First-principles data

When SrAl4O7 [C2/c] is calculated with r²SCAN, the lattice contribution to the thermal conductivity along a at 300 K (Boltzmann transport, r2SCAN functional) is 7.14 W m⁻¹ K⁻¹, the b-axis κl at T = 300 K obtained by solving the BTE with the r²SCAN functional is 7.04 W m⁻¹ K⁻¹, the phonon thermal conductivity along the c axis at 300 K from r2SCAN Boltzmann transport calculations is 10.78 W m⁻¹ K⁻¹, the phonon mean free path at 50% cumulative lattice thermal conductivity at 300 K (BTE, r2SCAN) is 52.6 nm, the isotope-pure κph at T = 300 K, averaged over directions (BTE, r2SCAN) is 8.39 W m⁻¹ K⁻¹ and the 4-phonon to total scattering rate ratio for heat-carrying modes (phonon BTE, r2SCAN, 300 K) is 5.4 %.
When In5SnSb3Te [P1, #1] is calculated with r2SCAN+rVV10 (remark: without scattering by electrons), the lattice contribution to the thermal conductivity along a at 300 K (Boltzmann transport, r2SCAN functional) is 5.58 W m⁻¹ K⁻¹, the b-axis κl at T = 300 K obtained by solving the BTE with the r²SCAN functional is 5.68 W m⁻¹ K⁻¹, the phonon thermal conductivity along the c axis at 300 K from r2SCAN Boltzmann transport calculations is 5.64 W m⁻¹ K⁻¹, the isotope-pure κph at T = 300 K, averaged over directions (BTE, r2SCAN) is 5.70 W m⁻¹ K⁻¹ and the κL along the highest-κ direction at 300 K (r2SCAN, BTE) is 5.76 W m⁻¹ K⁻¹.
We ran r²SCAN on Sr2MnSbO6 [I4/m] (remark: without scattering by spins) and found that its lattice contribution to the thermal conductivity along a at 300 K (Boltzmann transport, r2SCAN functional) is 4.69 W m⁻¹ K⁻¹, its b-axis κl at T = 300 K obtained by solving the BTE with the r²SCAN functional is 4.69 W m⁻¹ K⁻¹, its phonon thermal conductivity along the c axis at 300 K from r2SCAN Boltzmann transport calculations is 3.84 W m⁻¹ K⁻¹, its isotope-pure κph at T = 300 K, averaged over directions (BTE, r2SCAN) is 4.41 W m⁻¹ K⁻¹ and its κL along the highest-κ direction at 300 K (r2SCAN, BTE) is 4.69 W m⁻¹ K⁻¹.
When Ga2SbP [I-42d, #122] is calculated with r²SCAN, the lattice contribution to the thermal conductivity along a at 300 K (Boltzmann transport, r2SCAN functional) is 28.56 W m⁻¹ K⁻¹, the b-axis κl at T = 300 K obtained by solving the BTE with the r²SCAN functional is 28.56 W m⁻¹ K⁻¹, the phonon thermal conductivity along the c axis at 300 K from r2SCAN Boltzmann transport calculations is 25.44 W m⁻¹ K⁻¹, the phonon mean free path at 50% cumulative lattice thermal conductivity at 300 K (BTE, r2SCAN) is 295.5 nm, the isotope-pure κph at T = 300 K, averaged over directions (BTE, r2SCAN) is 28.63 W m⁻¹ K⁻¹ and the 4-phonon to total scattering rate ratio for heat-carrying modes (phonon BTE, r2SCAN, 300 K) is 13.5 %.
We ran r²SCAN on AlSiO3 [P-31m, #162] and found that its lattice contribution to the thermal conductivity along a at 300 K (Boltzmann transport, r2SCAN functional) is 68.52 W m⁻¹ K⁻¹, its b-axis κl at T = 300 K obtained by solving the BTE with the r²SCAN functional is 68.52 W m⁻¹ K⁻¹, its phonon thermal conductivity along the c axis at 300 K from r2SCAN Boltzmann transport calculations is 45.59 W m⁻¹ K⁻¹, its phonon mean free path at 50% cumulative lattice thermal conductivity at 300 K (BTE, r2SCAN) is 139.5 nm, its isotope-pure κph at T = 300 K, averaged over directions (BTE, r2SCAN) is 61.22 W m⁻¹ K⁻¹ and its 4-phonon to total scattering rate ratio for heat-carrying modes (phonon BTE, r2SCAN, 300 K) is 2.0 %.
We ran r²SCAN on La2Sn2O7 [Fd-3m] and found that its lattice contribution to the thermal conductivity along a at 300 K (Boltzmann transport, r2SCAN functional) is 7.23 W m⁻¹ K⁻¹, its b-axis κl at T = 300 K obtained by solving the BTE with the r²SCAN functional is 7.23 W m⁻¹ K⁻¹, its phonon thermal conductivity along the c axis at 300 K from r2SCAN Boltzmann transport calculations is 7.23 W m⁻¹ K⁻¹, its phonon mean free path at 50% cumulative lattice thermal conductivity at 300 K (BTE, r2SCAN) is 135.5 nm, its isotope-pure κph at T = 300 K, averaged over directions (BTE, r2SCAN) is 7.26 W m⁻¹ K⁻¹ and its 4-phonon to total scattering rate ratio for heat-carrying modes (phonon BTE, r2SCAN, 300 K) is 6.7 %.
We ran r²SCAN on ScAl3N4 [Cm, #8] and found that its lattice contribution to the thermal conductivity along a at 300 K (Boltzmann transport, r2SCAN functional) is 75.81 W m⁻¹ K⁻¹, its b-axis κl at T = 300 K obtained by solving the BTE with the r²SCAN functional is 107.45 W m⁻¹ K⁻¹, its phonon thermal conductivity along the c axis at 300 K from r2SCAN Boltzmann transport calculations is 72.92 W m⁻¹ K⁻¹, its phonon mean free path at 50% cumulative lattice thermal conductivity at 300 K (BTE, r2SCAN) is 127.4 nm, its isotope-pure κph at T = 300 K, averaged over directions (BTE, r2SCAN) is 84.61 W m⁻¹ K⁻¹ and its 4-phonon to total scattering rate ratio for heat-carrying modes (phonon BTE, r2SCAN, 300 K) is 2.0 %.
When RaSn3O4 [P-62c, #190] is calculated with r²SCAN, the lattice contribution to the thermal conductivity along a at 300 K (Boltzmann transport, r2SCAN functional) is 2.09 W m⁻¹ K⁻¹, the b-axis κl at T = 300 K obtained by solving the BTE with the r²SCAN functional is 2.09 W m⁻¹ K⁻¹, the phonon thermal conductivity along the c axis at 300 K from r2SCAN Boltzmann transport calculations is 8.46 W m⁻¹ K⁻¹, the phonon mean free path at 50% cumulative lattice thermal conductivity at 300 K (BTE, r2SCAN) is 57.1 nm, the isotope-pure κph at T = 300 K, averaged over directions (BTE, r2SCAN) is 4.26 W m⁻¹ K⁻¹ and the 4-phonon to total scattering rate ratio for heat-carrying modes (phonon BTE, r2SCAN, 300 K) is 5.5 %.
We ran r2SCAN+rVV10 on Ba2Bi2Te5 [P-3m1, #164] and found that its lattice contribution to the thermal conductivity along a at 300 K (Boltzmann transport, r2SCAN functional) is 1.62 W m⁻¹ K⁻¹, its b-axis κl at T = 300 K obtained by solving the BTE with the r²SCAN functional is 1.62 W m⁻¹ K⁻¹, its phonon thermal conductivity along the c axis at 300 K from r2SCAN Boltzmann transport calculations is 0.79 W m⁻¹ K⁻¹, its phonon mean free path at 50% cumulative lattice thermal conductivity at 300 K (BTE, r2SCAN) is 16.2 nm, its isotope-pure κph at T = 300 K, averaged over directions (BTE, r2SCAN) is 1.35 W m⁻¹ K⁻¹ and its 4-phonon to total scattering rate ratio for heat-carrying modes (phonon BTE, r2SCAN, 300 K) is 9.1 %.
We ran r²SCAN on Ba2ZnS3 [Pnma, #62] and found that its lattice contribution to the thermal conductivity along a at 300 K (Boltzmann transport, r2SCAN functional) is 1.29 W m⁻¹ K⁻¹, its b-axis κl at T = 300 K obtained by solving the BTE with the r²SCAN functional is 2.12 W m⁻¹ K⁻¹, its phonon thermal conductivity along the c axis at 300 K from r2SCAN Boltzmann transport calculations is 1.46 W m⁻¹ K⁻¹, its phonon mean free path at 50% cumulative lattice thermal conductivity at 300 K (BTE, r2SCAN) is 29.9 nm, its isotope-pure κph at T = 300 K, averaged over directions (BTE, r2SCAN) is 1.63 W m⁻¹ K⁻¹ and its 4-phonon to total scattering rate ratio for heat-carrying modes (phonon BTE, r2SCAN, 300 K) is 6.0 %.
When chalcopyrite CuGaTe2 is calculated with r2SCAN+rVV10, the lattice contribution to the thermal conductivity along a at 300 K (Boltzmann transport, r2SCAN functional) is 13.21 W m⁻¹ K⁻¹, the b-axis κl at T = 300 K obtained by solving the BTE with the r²SCAN functional is 13.21 W m⁻¹ K⁻¹, the phonon thermal conductivity along the c axis at 300 K from r2SCAN Boltzmann transport calculations is 13.17 W m⁻¹ K⁻¹, the phonon mean free path at 50% cumulative lattice thermal conductivity at 300 K (BTE, r2SCAN) is 200.2 nm, the isotope-pure κph at T = 300 K, averaged over directions (BTE, r2SCAN) is 13.47 W m⁻¹ K⁻¹ and the 4-phonon to total scattering rate ratio for heat-carrying modes (phonon BTE, r2SCAN, 300 K) is 15.3 %. In the lab, it shows a thermal conductivity of 5.5 W/(m K) (polycrystal, 97% dense, 300 K, absolute steady-state method) and a thermal conductivity of 6.7 W/(m K) (300 K, less the electrons' part, lattice part).
When wurtz-stannite Li2CdGeO4 is calculated with r²SCAN, the lattice contribution to the thermal conductivity along a at 300 K (Boltzmann transport, r2SCAN functional) is 10.33 W m⁻¹ K⁻¹, the b-axis κl at T = 300 K obtained by solving the BTE with the r²SCAN functional is 4.25 W m⁻¹ K⁻¹, the phonon thermal conductivity along the c axis at 300 K from r2SCAN Boltzmann transport calculations is 6.51 W m⁻¹ K⁻¹, the phonon mean free path at 50% cumulative lattice thermal conductivity at 300 K (BTE, r2SCAN) is 60.6 nm, the isotope-pure κph at T = 300 K, averaged over directions (BTE, r2SCAN) is 7.21 W m⁻¹ K⁻¹ and the 4-phonon to total scattering rate ratio for heat-carrying modes (phonon BTE, r2SCAN, 300 K) is 6.0 %.
When La2IrO6 [P2_1/c, #14] is calculated with r²SCAN (remark: without scattering by spins), the lattice contribution to the thermal conductivity along a at 300 K (Boltzmann transport, r2SCAN functional) is 2.78 W m⁻¹ K⁻¹, the b-axis κl at T = 300 K obtained by solving the BTE with the r²SCAN functional is 3.58 W m⁻¹ K⁻¹, the phonon thermal conductivity along the c axis at 300 K from r2SCAN Boltzmann transport calculations is 2.86 W m⁻¹ K⁻¹, the isotope-pure κph at T = 300 K, averaged over directions (BTE, r2SCAN) is 3.07 W m⁻¹ K⁻¹ and the κL along the highest-κ direction at 300 K (r2SCAN, BTE) is 3.58 W m⁻¹ K⁻¹.
We ran r2SCAN+rVV10 on Cu4TiTe4 [I-42m, #121] and found that its lattice contribution to the thermal conductivity along a at 300 K (Boltzmann transport, r2SCAN functional) is 4.95 W m⁻¹ K⁻¹, its b-axis κl at T = 300 K obtained by solving the BTE with the r²SCAN functional is 4.95 W m⁻¹ K⁻¹, its phonon thermal conductivity along the c axis at 300 K from r2SCAN Boltzmann transport calculations is 4.07 W m⁻¹ K⁻¹, its phonon mean free path at 50% cumulative lattice thermal conductivity at 300 K (BTE, r2SCAN) is 116.8 nm, its isotope-pure κph at T = 300 K, averaged over directions (BTE, r2SCAN) is 4.70 W m⁻¹ K⁻¹ and its relative weight of four-phonon processes in the scattering of heat-conducting phonons at 300 K from r2SCAN with van der Waals interactions is 10.5 %.
We ran r2SCAN+rVV10 on InGeSe [R-3m, #166] and found that its lattice contribution to the thermal conductivity along a at 300 K (Boltzmann transport, r2SCAN functional) is 16.22 W m⁻¹ K⁻¹, its b-axis κl at T = 300 K obtained by solving the BTE with the r²SCAN functional is 16.22 W m⁻¹ K⁻¹, its phonon thermal conductivity along the c axis at 300 K from r2SCAN Boltzmann transport calculations is 1.93 W m⁻¹ K⁻¹, its phonon mean free path at 50% cumulative lattice thermal conductivity at 300 K (BTE, r2SCAN) is 94.2 nm, its isotope-pure κph at T = 300 K, averaged over directions (BTE, r2SCAN) is 11.97 W m⁻¹ K⁻¹ and its 4-phonon to total scattering rate ratio for heat-carrying modes (phonon BTE, r2SCAN, 300 K) is 13.0 %.
When Sr4Cu2O7 [P2_1/c, #14] is calculated with r²SCAN, the lattice contribution to the thermal conductivity along a at 300 K (Boltzmann transport, r2SCAN functional) is 4.54 W m⁻¹ K⁻¹, the b-axis κl at T = 300 K obtained by solving the BTE with the r²SCAN functional is 3.51 W m⁻¹ K⁻¹, the phonon thermal conductivity along the c axis at 300 K from r2SCAN Boltzmann transport calculations is 3.79 W m⁻¹ K⁻¹, the phonon mean free path at 50% cumulative lattice thermal conductivity at 300 K (BTE, r2SCAN) is 35.1 nm, the isotope-pure κph at T = 300 K, averaged over directions (BTE, r2SCAN) is 3.98 W m⁻¹ K⁻¹ and the 4-phonon to total scattering rate ratio for heat-carrying modes (phonon BTE, r2SCAN, 300 K) is 6.4 %.
When Cu2MgIn2S5 [Cm] is calculated with r²SCAN, the lattice contribution to the thermal conductivity along a at 300 K (Boltzmann transport, r2SCAN functional) is 5.11 W m⁻¹ K⁻¹, the b-axis κl at T = 300 K obtained by solving the BTE with the r²SCAN functional is 6.24 W m⁻¹ K⁻¹, the phonon thermal conductivity along the c axis at 300 K from r2SCAN Boltzmann transport calculations is 5.23 W m⁻¹ K⁻¹, the phonon mean free path at 50% cumulative lattice thermal conductivity at 300 K (BTE, r2SCAN) is 145.7 nm, the isotope-pure κph at T = 300 K, averaged over directions (BTE, r2SCAN) is 5.55 W m⁻¹ K⁻¹ and the 4-phonon to total scattering rate ratio for heat-carrying modes (phonon BTE, r2SCAN, 300 K) is 17.0 %.
We ran r2SCAN+rVV10 on Y2CTe [P6_3/mmc, #194] (remark: without scattering by electrons; metallic, and in good metals electrons carry most of the heat; the lattice part leaves out scattering by electrons, so may be too high) and found that its lattice contribution to the thermal conductivity along a at 300 K (Boltzmann transport, r2SCAN functional) is 6.00 W m⁻¹ K⁻¹, its b-axis κl at T = 300 K obtained by solving the BTE with the r²SCAN functional is 6.00 W m⁻¹ K⁻¹, its phonon thermal conductivity along the c axis at 300 K from r2SCAN Boltzmann transport calculations is 6.70 W m⁻¹ K⁻¹, its isotope-pure κph at T = 300 K, averaged over directions (BTE, r2SCAN) is 6.35 W m⁻¹ K⁻¹ and its κL along the highest-κ direction at 300 K (r2SCAN, BTE) is 6.70 W m⁻¹ K⁻¹.
When chalcopyrite MgSnAs2 [I-42d] is calculated with r²SCAN, the lattice contribution to the thermal conductivity along a at 300 K (Boltzmann transport, r2SCAN functional) is 13.71 W m⁻¹ K⁻¹, the b-axis κl at T = 300 K obtained by solving the BTE with the r²SCAN functional is 13.71 W m⁻¹ K⁻¹, the phonon thermal conductivity along the c axis at 300 K from r2SCAN Boltzmann transport calculations is 14.47 W m⁻¹ K⁻¹, the phonon mean free path at 50% cumulative lattice thermal conductivity at 300 K (BTE, r2SCAN) is 293.0 nm, the isotope-pure κph at T = 300 K, averaged over directions (BTE, r2SCAN) is 14.25 W m⁻¹ K⁻¹ and the 4-phonon to total scattering rate ratio for heat-carrying modes (phonon BTE, r2SCAN, 300 K) is 10.0 %.
When Ra3Mo2O9 [R-3c, #167] is calculated with r²SCAN, the lattice contribution to the thermal conductivity along a at 300 K (Boltzmann transport, r2SCAN functional) is 1.03 W m⁻¹ K⁻¹, the b-axis κl at T = 300 K obtained by solving the BTE with the r²SCAN functional is 1.03 W m⁻¹ K⁻¹, the phonon thermal conductivity along the c axis at 300 K from r2SCAN Boltzmann transport calculations is 1.19 W m⁻¹ K⁻¹, the phonon mean free path at 50% cumulative lattice thermal conductivity at 300 K (BTE, r2SCAN) is 8.6 nm, the isotope-pure κph at T = 300 K, averaged over directions (BTE, r2SCAN) is 1.09 W m⁻¹ K⁻¹ and the 4-phonon to total scattering rate ratio for heat-carrying modes (phonon BTE, r2SCAN, 300 K) is 27.6 %.
When Cd5OS4 [I-4m2, #119] is calculated with r2SCAN+rVV10, the lattice contribution to the thermal conductivity along a at 300 K (Boltzmann transport, r2SCAN functional) is 5.24 W m⁻¹ K⁻¹, the b-axis κl at T = 300 K obtained by solving the BTE with the r²SCAN functional is 5.24 W m⁻¹ K⁻¹, the phonon thermal conductivity along the c axis at 300 K from r2SCAN Boltzmann transport calculations is 3.14 W m⁻¹ K⁻¹, the phonon mean free path at 50% cumulative lattice thermal conductivity at 300 K (BTE, r2SCAN) is 44.9 nm, the isotope-pure κph at T = 300 K, averaged over directions (BTE, r2SCAN) is 4.64 W m⁻¹ K⁻¹ and the 4-phonon to total scattering rate ratio for heat-carrying modes (phonon BTE, r2SCAN, 300 K) is 30.4 %.
When AlSiS [R-3m, #166] is calculated with r2SCAN+D4, the lattice contribution to the thermal conductivity along a at 300 K (Boltzmann transport, r2SCAN functional) is 43.50 W m⁻¹ K⁻¹, the b-axis κl at T = 300 K obtained by solving the BTE with the r²SCAN functional is 43.50 W m⁻¹ K⁻¹, the phonon thermal conductivity along the c axis at 300 K from r2SCAN Boltzmann transport calculations is 3.13 W m⁻¹ K⁻¹, the 4-phonon to total scattering rate ratio for heat-carrying modes (phonon BTE, r2SCAN, 300 K) is 6.7 %, the phonon mean free path at 50% cumulative lattice thermal conductivity at 300 K (BTE, r2SCAN) is 83.1 nm and the isotope-pure κph at T = 300 K, averaged over directions (BTE, r2SCAN) is 30.65 W m⁻¹ K⁻¹.
When double perovskite Sr2YTaO6 is calculated with r²SCAN, the lattice contribution to the thermal conductivity along a at 300 K (Boltzmann transport, r2SCAN functional) is 3.02 W m⁻¹ K⁻¹, the b-axis κl at T = 300 K obtained by solving the BTE with the r²SCAN functional is 3.03 W m⁻¹ K⁻¹, the phonon thermal conductivity along the c axis at 300 K from r2SCAN Boltzmann transport calculations is 3.18 W m⁻¹ K⁻¹, the phonon mean free path at 50% cumulative lattice thermal conductivity at 300 K (BTE, r2SCAN) is 25.9 nm, the isotope-pure κph at T = 300 K, averaged over directions (BTE, r2SCAN) is 3.13 W m⁻¹ K⁻¹ and the 4-phonon to total scattering rate ratio for heat-carrying modes (phonon BTE, r2SCAN, 300 K) is 10.4 %.
We ran r²SCAN on Zn2Sn2AsP3 [C2, #5] and found that its lattice contribution to the thermal conductivity along a at 300 K (Boltzmann transport, r2SCAN functional) is 26.87 W m⁻¹ K⁻¹, its b-axis κl at T = 300 K obtained by solving the BTE with the r²SCAN functional is 25.01 W m⁻¹ K⁻¹, its phonon thermal conductivity along the c axis at 300 K from r2SCAN Boltzmann transport calculations is 26.13 W m⁻¹ K⁻¹, its phonon mean free path at 50% cumulative lattice thermal conductivity at 300 K (BTE, r2SCAN) is 525.0 nm, its isotope-pure κph at T = 300 K, averaged over directions (BTE, r2SCAN) is 27.81 W m⁻¹ K⁻¹ and its 4-phonon to total scattering rate ratio for heat-carrying modes (phonon BTE, r2SCAN, 300 K) is 9.9 %. Experiment gives ZnSnP1.5As0.5 (alloy, I-42d) a thermal conductivity of 2.2 W/(m K) (300 K, flash thermal diffusivity).
When chalcopyrite MgSiAs2 [I-42d, #122] is calculated with r²SCAN, the lattice contribution to the thermal conductivity along a at 300 K (Boltzmann transport, r2SCAN functional) is 21.06 W m⁻¹ K⁻¹, the b-axis κl at T = 300 K obtained by solving the BTE with the r²SCAN functional is 21.06 W m⁻¹ K⁻¹, the phonon thermal conductivity along the c axis at 300 K from r2SCAN Boltzmann transport calculations is 21.37 W m⁻¹ K⁻¹, the phonon mean free path at 50% cumulative lattice thermal conductivity at 300 K (BTE, r2SCAN) is 233.7 nm, the isotope-pure κph at T = 300 K, averaged over directions (BTE, r2SCAN) is 21.40 W m⁻¹ K⁻¹ and the 4ph share of heat-carrying phonon scattering at T = 300 K in r2SCAN is 10.3 %.
When Ga3O3N [R-3m, #166] is calculated with r²SCAN, the lattice contribution to the thermal conductivity along a at 300 K (Boltzmann transport, r2SCAN functional) is 15.08 W m⁻¹ K⁻¹, the b-axis κl at T = 300 K obtained by solving the BTE with the r²SCAN functional is 15.08 W m⁻¹ K⁻¹, the phonon thermal conductivity along the c axis at 300 K from r2SCAN Boltzmann transport calculations is 15.62 W m⁻¹ K⁻¹, the phonon mean free path at 50% cumulative lattice thermal conductivity at 300 K (BTE, r2SCAN) is 124.2 nm, the isotope-pure κph at T = 300 K, averaged over directions (BTE, r2SCAN) is 15.39 W m⁻¹ K⁻¹ and the 4-phonon to total scattering rate ratio for heat-carrying modes (phonon BTE, r2SCAN, 300 K) is 8.8 %.
When Ag2InAlO4 [P-3m1, #164] is calculated with r²SCAN, the lattice contribution to the thermal conductivity along a at 300 K (Boltzmann transport, r2SCAN functional) is 14.15 W m⁻¹ K⁻¹, the b-axis κl at T = 300 K obtained by solving the BTE with the r²SCAN functional is 14.15 W m⁻¹ K⁻¹, the phonon thermal conductivity along the c axis at 300 K from r2SCAN Boltzmann transport calculations is 18.05 W m⁻¹ K⁻¹, the phonon mean free path at 50% cumulative lattice thermal conductivity at 300 K (BTE, r2SCAN) is 39.8 nm, the isotope-pure κph at T = 300 K, averaged over directions (BTE, r2SCAN) is 15.58 W m⁻¹ K⁻¹ and the 4-phonon to total scattering rate ratio for heat-carrying modes (phonon BTE, r2SCAN, 300 K) is 13.0 %.
When Sr2Ca2As2O [I4/mmm, #139] is calculated with r2SCAN+rVV10, the lattice contribution to the thermal conductivity along a at 300 K (Boltzmann transport, r2SCAN functional) is 4.70 W m⁻¹ K⁻¹, the b-axis κl at T = 300 K obtained by solving the BTE with the r²SCAN functional is 4.70 W m⁻¹ K⁻¹, the phonon thermal conductivity along the c axis at 300 K from r2SCAN Boltzmann transport calculations is 3.34 W m⁻¹ K⁻¹, the phonon mean free path at 50% cumulative lattice thermal conductivity at 300 K (BTE, r2SCAN) is 28.3 nm, the isotope-pure κph at T = 300 K, averaged over directions (BTE, r2SCAN) is 4.28 W m⁻¹ K⁻¹ and the 4-phonon to total scattering rate ratio for heat-carrying modes (phonon BTE, r2SCAN, 300 K) is 11.5 %.
We ran r2SCAN+rVV10 on BiCuO2 [P2_1/m, #11] and found that its lattice contribution to the thermal conductivity along a at 300 K (Boltzmann transport, r2SCAN functional) is 5.83 W m⁻¹ K⁻¹, its b-axis κl at T = 300 K obtained by solving the BTE with the r²SCAN functional is 6.77 W m⁻¹ K⁻¹, its phonon thermal conductivity along the c axis at 300 K from r2SCAN Boltzmann transport calculations is 4.06 W m⁻¹ K⁻¹, its phonon mean free path at 50% cumulative lattice thermal conductivity at 300 K (BTE, r2SCAN) is 49.5 nm, its isotope-pure κph at T = 300 K, averaged over directions (BTE, r2SCAN) is 5.32 W m⁻¹ K⁻¹ and its 4-phonon to total scattering rate ratio for heat-carrying modes (phonon BTE, r2SCAN, 300 K) is 9.3 %.
When Y2CS [R-3m, #166] is calculated with r2SCAN+rVV10 (remark: without scattering by electrons), the lattice contribution to the thermal conductivity along a at 300 K (Boltzmann transport, r2SCAN functional) is 15.02 W m⁻¹ K⁻¹, the b-axis κl at T = 300 K obtained by solving the BTE with the r²SCAN functional is 15.02 W m⁻¹ K⁻¹, the phonon thermal conductivity along the c axis at 300 K from r2SCAN Boltzmann transport calculations is 11.48 W m⁻¹ K⁻¹, the isotope-pure κph at T = 300 K, averaged over directions (BTE, r2SCAN) is 13.92 W m⁻¹ K⁻¹ and the κL along the highest-κ direction at 300 K (r2SCAN, BTE) is 15.02 W m⁻¹ K⁻¹.
We ran r2SCAN+rVV10 on HoHBr2 [P63/mmc] and found that its lattice contribution to the thermal conductivity along a at 300 K (Boltzmann transport, r2SCAN functional) is 14.03 W m⁻¹ K⁻¹, its b-axis κl at T = 300 K obtained by solving the BTE with the r²SCAN functional is 14.03 W m⁻¹ K⁻¹, its phonon thermal conductivity along the c axis at 300 K from r2SCAN Boltzmann transport calculations is 1.04 W m⁻¹ K⁻¹, its phonon mean free path at 50% cumulative lattice thermal conductivity at 300 K (BTE, r2SCAN) is 43.0 nm, its isotope-pure κph at T = 300 K, averaged over directions (BTE, r2SCAN) is 9.85 W m⁻¹ K⁻¹ and its 4-phonon to total scattering rate ratio for heat-carrying modes (phonon BTE, r2SCAN, 300 K) is 7.0 %.
We ran r2SCAN+D4 on AlSiTe3 [P-31m, #162] and found that its lattice contribution to the thermal conductivity along a at 300 K (Boltzmann transport, r2SCAN functional) is 6.55 W m⁻¹ K⁻¹, its b-axis κl at T = 300 K obtained by solving the BTE with the r²SCAN functional is 6.55 W m⁻¹ K⁻¹, its phonon thermal conductivity along the c axis at 300 K from r2SCAN Boltzmann transport calculations is 1.02 W m⁻¹ K⁻¹, its 4-phonon to total scattering rate ratio for heat-carrying modes (phonon BTE, r2SCAN, 300 K) is 7.1 %, its phonon mean free path at 50% cumulative lattice thermal conductivity at 300 K (BTE, r2SCAN) is 56.4 nm and its isotope-pure κph at T = 300 K, averaged over directions (BTE, r2SCAN) is 4.84 W m⁻¹ K⁻¹.